DFT-HSE06 run on Br7 Cl1 Ta1 Y1 [P1, triclinic], (100) in-plane biaxial strain of +2.4% finished: calculated bandgap energy = 2.33 eV
MACE-MPA-0 (machine-learned potential) run on zircon-type BVO, (001) in-plane biaxial strain of -2.4% finished: V/N = 14.4 Å^3/atom [measured: unstrained BiVO4 (I41/amd): volume 14.63 Å³/atom (diffraction)]
MACE-MPA-0 (machine-learned potential) run on PbB2VO6 [R-3] finished: G_Hill = 39.45 GPa, Young's modulus E in the Hill approximation = 104.3 GPa, elastic tensor component C11 = 221.4 GPa, elastic tensor component C12 = 81.26 GPa, elastic tensor component C13 = 71.20 GPa, elastic tensor component C33 = 89.11 GPa
DFT-PBEsol run on wurtzite GaN [P63mc], +1.5% uniaxial strain along [11-20], other dimensions held finished: strain energy = 2.714 meV/atom, uniaxial stress (tension positive) = 4.991 GPa
DFT-PBEsol run on Cu1 Ni2 O3 [C2/m, monoclinic], -0.8% strain applied along the [001] axis finished: V/N = 8.9 Å^3/atom
DFT-PBE run on marcasite-type iron diselenide [Pnnm, orthorhombic], uniaxially strained by +3% along [001], zero transverse strain (remark: doubtful) finished: strain energy = 10.06 meV/atom, uniaxial stress (tension positive) = 6.423 GPa
DFT-r2SCAN run on gallium antimonide [I4̄m2, tetragonal], under 1.5 GPa finished: V/N = 22.9 Å^3/atom
HSE06@PBE run on ordered Sn₀.₇₅Ge₀.₂₅O₂ [P2, monoclinic], uniaxially strained by +2% along [010], zero transverse strain finished: calculated bandgap energy = 2.81 eV
HSE03 run on SiGeO4 [Cmmm] finished: calculated bandgap energy = 4.41 eV
DFT-PBEsol run on Mg2Zn3O5 [R3m], +0.8% biaxial strain in the (0001) plane finished: unit-cell parameter a = 3.252 angstrom, unit-cell edge length c = 39.13 angstrom, density ρ = 4.513 g/cm³, mean NN distance = 1.976 angstrom, shortest O nearest-neighbour distance = 1.972 angstrom, maximum distance from O to its first-shell neighbors = 1.986 angstrom
CHGNet 0.3.0 (machine-learned potential) run on Ta1 Ti1 [Cmmm, orthorhombic], -1.2% strain applied along the [100] axis finished: strain energy = 0.274 meV/atom, uniaxial stress (tension positive) = -0.436 GPa
DFT-PBE run on ordered Mg₀.₅Zn₀.₅Se [R3m, rhombohedral] finished: density ρ = 4.072 g/cm³, mean NN distance = 2.512 angstrom, unit-cell parameter a = 4.145 angstrom, unit-cell edge length c = 20.36 angstrom, smallest separation between any zinc atom and another atom = 2.483 angstrom
DFT-PBE run on Al1 Ga2 In1 O6 [R3, rhombohedral], ε_biax = -3% in the (0001) plane, all other strains zero finished: mean NN distance = 1.913 angstrom, shortest Ga nearest-neighbour distance = 1.911 angstrom, maximum distance from Ga to its first-shell neighbors = 2.070 angstrom
DFT (LDA) run on Ca1 O6 Sr1 Ti2 [P4mm, tetragonal] (remark: doubtful: it includes the strain energy of another functional's geometry) finished: ΔH_f = -3.53 eV per atom
DFT-r2SCAN run on WAsBr, sheet, +0.5% biaxial strain in its plane (remark: doubtful) finished: electronic density of states near the Fermi level (within about 0.2 eV) = 0.191 states/eV per atom
optB86b-vdW run on ordered GaSe₀.₇₅S₀.₂₅ [P3m1, trigonal], (0001) in-plane biaxial strain of -1% finished: directional harmonic mean hole mass ⟨1/m_h*⟩⁻¹ = 0.268 m_e
DFT-PBE run on ordered Zr₀.₂₅Ti₀.₇₅O₂ [Cm, monoclinic], ε_biax = -3% in the (100) plane, all other strains zero finished: mean NN distance = 1.862 angstrom, shortest O nearest-neighbour distance = 1.737 angstrom, maximum distance from O to its first-shell neighbors = 2.157 angstrom
optB86b-vdW run on Co2Ag2AlAs [P3m1], +1.5% uniaxial strain along [0001] finished: electronic density of states near the Fermi level (within about 0.2 eV) = 0.716 states/eV per atom, strain energy = 0.604 meV/atom, uniaxial stress (tension positive) = 0.862 GPa
SCAN run on thallium(I) iodide, two-dimensional structure, biaxially strained in plane by +3% finished: CBM depth below vacuum = 2.54 eV
DFT-PBEsol run on B3 N8 Nb3 [P6̄, hexagonal] finished: directional harmonic mean hole mass ⟨1/m_h*⟩⁻¹ = 1.087 m_e
DFT-PBEsol run on Al1 B2 Ga1 N4 [Amm2, orthorhombic], +1% strain applied along the [001] axis finished: effective mass of electrons = 0.48 m_e
DFT-PBEsol run on Mg2 Pb1 Pt1 [P6₃/mmc, hexagonal], under 1 GPa finished: V/N = 20.1 Å^3/atom
DFT-PBEsol run on MgFe2O4 [Fd-3m] (remark: not the ground state) finished: magnetic moment = 1.25 μB per atom [measured: saturation moment per atom 0.157 μB (spinel)]
DFT-PBEsol run on Cu1 Ir1 [P1̄, triclinic] finished: ΔH_f = 0.48 eV per atom